At the PBEsol level, LiCrO2 [C2/m] shows a volume of 8 Å³ per atom. Experimentally, LiCrO2 (R-3m) has a volume of 8.76 Å³/atom (diffraction).